DFT results

| formula | space group | functional | cell volume per atom [Å³ per atom] | experiment |
|---|---|---|---|---|
| ZnMnF₄ | Pnc2 | r2SCAN+U | 12.1 | - |
| SrDyAgSe3 | P21/m | r2SCAN+rVV10 | 25.8 | - |
| Ca₃Al₂Si₂ | Immm | DFT-r2SCAN | 24.5 | volume 23.85 Å³/atom (diffraction) |
| CaPt₃Si₂ | C2/m | DFT-r2SCAN | 17.4 | - |
| Cs₃CeNd₂S₆ | C2/m | r2SCAN+rVV10 | 31.1 | - |
| LaY₂PuS₄ | P2/m | DFT-r2SCAN | 22.6 | - |
| La₅Zn₄Ga | P4/mmm | DFT-r2SCAN | 26.6 | - |
| Y₄ZnC₂Bi | P6̄m2 | DFT-r2SCAN | 21.9 | - |
| Li₄Br₃F | Pmn2₁ | DFT-r2SCAN | 20.3 | - |
| Na₃CeHo₂S₆ | C2/m | DFT-r2SCAN | 23.2 | - |
| K₃Tb₂DySe₆ | C2/m | r2SCAN+rVV10 | 28.6 | - |
| C₇H₆AuCl₃N₂ | Cc | r2SCAN+rVV10 | 13.3 | volume 13.39 Å³/atom (110 K, diffraction) |
| Mo₃SnN | Pm3̄m | DFT-r2SCAN | 14.4 | - |
| GaI₂ | R3c | r2SCAN+rVV10 | 38.5 | volume 39.97 Å³/atom (diffraction) |
| Ba₄Pt₃ | I4̄3d | DFT-r2SCAN | 32.3 | - |
| Mg3Ga2Al3 | P63/mmc | DFT-r2SCAN | 19.3 | - |
| Mg2NbN3 | C2/m | DFT-r2SCAN | 10.4 | - |
| MgGaSn₄ | P2₁/c | DFT-r2SCAN | 25.3 | - |
| Cu₄Sn₂S₅ | R3̄m | DFT-r2SCAN | 18.9 | - |
| C7H8N2O2 | P-1 | r2SCAN+rVV10 | 9.1 | volume 10.10 Å³/atom (223 K, diffraction) |
| NaBNH₅ | Pbca | r2SCAN+rVV10 | 8.8 | volume 9.50 Å³/atom (173 K, diffraction) |
| HfTi₂CuN | P4/mmm | DFT-r2SCAN | 14.4 | - |
| Sc₆SnSe₃ | P2₁/m | DFT-r2SCAN | 22.5 | - |
| C₁₄H₁₂Cl₂F₃NO₅ | P1 | r2SCAN+rVV10 | 10.3 | - |